Calculated properties

rev-vdW-DF2 predicts that TiNiP2S6 in C2 (remark: doubtful) has a hole mass (harmonic mean over directions) of 1.414 m_e.
HSE06@PBE predicts that InGaAl2O6 in R3 (+0.8% axial strain in the [0001] direction) has a calculated band gap of 4.57 eV.
GW (G₀W₀@PBE) predicts that Mo2SSe3 in P3m1 has a calculated smallest direct gap of 1.667 eV.
Stillinger-Weber (force field) gives Cd5SSe2Te2 in R3m (-3% (0001) biaxial strain) a volume of 28.3 Å³ per atom.
DFT-PBEsol gives Mn3Fe9Co4 in Pmmm (-1.5% axial strain in the [001] direction) a density of states within about 0.4 eV of the Fermi level of 0.985 states/eV per atom, a spin polarisation near the Fermi level of 19.48 % and a largest spin moment on one atom of 2.481 μB.
When LaTiO3 (phase not stated) is measured, the band gap is 0.2 eV (antiferromagnetic insulating state, below 125 K). RPBE predicts that LaTiO3 in R-3c has a calculated band gap of 0.00 eV.
WC gives Li8PbO6 in R-3 (remark: doubtful) a hole mass (harmonic mean over directions) of 1.567 m_e.
DFT (r2SCAN) gives BaCaAl8 in Cmmm a density of states within about 0.2 eV of the Fermi level of 0.234 states/eV per atom.
DFT-PBE gives YFe3 in R-3m (+1.6% (0001) biaxial strain) a volume of 15.5 Å³ per atom.
rVV10+U gives NaLaTi2O6 in P4/mmm a calculated band gap of 2.59 eV.
r2SCAN+rVV10 predicts that FeTe in P4/nmm (on the lattice of FeSe) has a density of states within about 0.2 eV of the Fermi level of 0.433 states/eV per atom, a mean Fermi velocity of 4.860 10⁵ m/s, a spin polarisation near the Fermi level of 11.89 % and a largest spin moment on one atom of 2.262 μB.
In the lab, In0.75Ga0.25P (P63mc) shows a band gap of 1.6 eV (nanostructure, 10 K, photoluminescence assigned to band-to-band emission). DFT-PBEsol gives In3GaP4 in Cm (-1% axial strain in the [001] direction) a calculated smallest direct gap of 0.619 eV.
PBE+D3(BJ) gives Nb2WMoS8 in Pmm2 (+2% biaxial strain in the (010) plane) a density of states within about 0.4 eV of the Fermi level of 0.427 states/eV per atom, an energy relative to the unstrained cell of 11.14 meV/atom and a mean in-plane stress, positive in tension of 4.782 GPa.
SCAN gives CdMgAuSn in F-43m a density of states within about 0.2 eV of the Fermi level of 0.442 states/eV per atom and a mean Fermi velocity of 10.44 10⁵ m/s.
DFT-PBEsol predicts that MnCoNi2 in Pmmm (-1% axial strain in the [100] direction) has a volume of 10.6 Å³ per atom.
DFT-PBE predicts that Sc3Y2GaN6 in R3 has a formation energy of -1.40 eV per atom.